## chalcopyrite MgSiAs2 [I-42d, #122], substitutional Nb on the Mg site, 1 in 16
HSE06 results
remark: doubtful
calculated widest band gap in the vicinity of the Fermi level: 0.590 eV
calculated HOMO-LUMO gap: 0.590 eV
experimental value: undoped MgSiAs2 (I-42d): band gap = 1.83 eV

## SrGe2As2 [R-3m], sheet, 3 layers
HSEsol results
calculated lowest direct bandgap: 0.263 eV

## Sn3GeSi2 [Cm, #8], substitutional Pb on the Sn site (site 2 of 6), 1 in 18
PBEsol results
calculated HOMO-LUMO gap: 0.000 eV

## Pt2Sn3 [P63/mmc, #194], substitutional Cu on the Pt site, 8.33% Cu
r²SCAN results
cell parameter a: 4.372 angstrom
c-axis length: 13.00 angstrom
doped-site bond distance d_avg, averaged over the 8 nearest neighbours: 2.760 angstrom
ΔV/V (per-atom volumes): -0.318 %

## TiNi2Cu(100) [Pmmn, #59], 8.3 Å film
optPBE-vdW results
E_vac − E_F: 4.7 eV

## ordered Cu2Si0.5Ge0.5S3 [P1, #1]
r²SCAN results
volume per atom: 18 Å^3/atom

## Li2ZnGeS4 [Pc, #7], substitutional Sn on the Ge site, 1 in 4
PBEsol results
substitutional energy: 0.0 eV

## Rh6CuAl5 [C2/m], neutral Rh-on-Al antisite (site 1 of 3), 36-atom cell
PBEsol results
DOS near E_F (about ±0.4 eV): 0.411 states/eV per atom

## Sr4RuMnO8 [Cmmm, #65], substitutional N on the O site (next to 1 Mn), 1 in 16
HSE06 results
remark: not the ground state; doubtful: it includes the strain energy of another functional's geometry
substitutional energy: 4.8 eV

## SiSbSe3, freestanding sheet
mBEEF results
electron affinity χ: 4.4 eV

## Zr2Co2Al(100) [Immm, #71], 6.0 Å film
PBEsol+DMFT results
largest long-lived d-shell local moment in the paramagnetic state: 0.146 μB
largest instantaneous d-shell moment m_inst: 1.441 μB
quasiparticle mass enhancement factor m*/m_b: 1.147

## MoAl5 [R-3c, #167], substitutional vanadium on the Mo site, 1 in 8
MS-B86bl results
DOS near E_F (about ±0.4 eV): 0.245 states/eV per atom

## Ag2Al [P21/m], (010) surface, 8.9 Å film
HISS results
calculated band gap: 0.0 eV

## Mg6Sn5Bi [C2/m, #12]
HSE12 results
DOS near E_F (about ±0.4 eV): 0.343 states/eV per atom

## NbSi2C3 [Cm], B substituting for C (next to 2 Nb and 2 Si), 1 in 15
TM results
DOS near E_F (about ±0.4 eV): 0.286 states/eV per atom

## ZrIrP [P31m, #157], substitutional Fe on the Ir site, 1 in 9
r2SCAN+rVV10 results
DOS near E_F (about ±0.4 eV): 0.462 states/eV per atom
degree of spin polarisation around E_F: -0.47 %
total spin magnetic moment of the cell: 2.8 μB
largest atomic spin magnetic moment: 2.234 μB

## Mn4Al13Si4 [I-4m2, #119], substitutional Cu on the Mn site, 1 in 8
HSE06 results
remark: doubtful
substitutional energy: 0.4 eV

## Mn6Ga5Al [Cmmm, #65]
r²SCAN results
formation energy: -0.2 eV atom⁻¹

## ordered Ta0.5Nb0.5W0.5Mo0.5 [Cmm2, #35], substitutional Zr on the Ta site, 1 in 9
PBEsol+DMFT results
largest long-lived d-shell local moment in the paramagnetic state: 0.086 μB
largest instantaneous d-shell moment m_inst: 1.757 μB

## Hf2Pt3Pd(110) [P4mm, #99], 9.7 Å film
r²SCAN results
remark: doubtful
DOS near E_F (about ±0.2 eV): 0.351 states/eV per atom

## VTe4 [P4/mcc], (100) surface, 12.7 Å film
HISS+SOC results
E_vac − E_F: 5.0 eV

## Zr4NiGe [I422, #97]
r²SCAN results
formation energy: -0.5 eV atom⁻¹

## Co2Al5 [P63/mmc], Ru substituting for Al (next to 6 Al and 6 Co), 1 in 20
r2SCAN+rVV10 results
DOS near E_F (about ±0.4 eV): 0.455 states/eV per atom

## ordered InAs0.4Sb0.6 [Cm, #8], substitutional Sn on the Sb site (site 2 of 3), 1 in 9
PET-MAD-S 1.6 (machine-learned potential) results
substitutional energy: 0.9 eV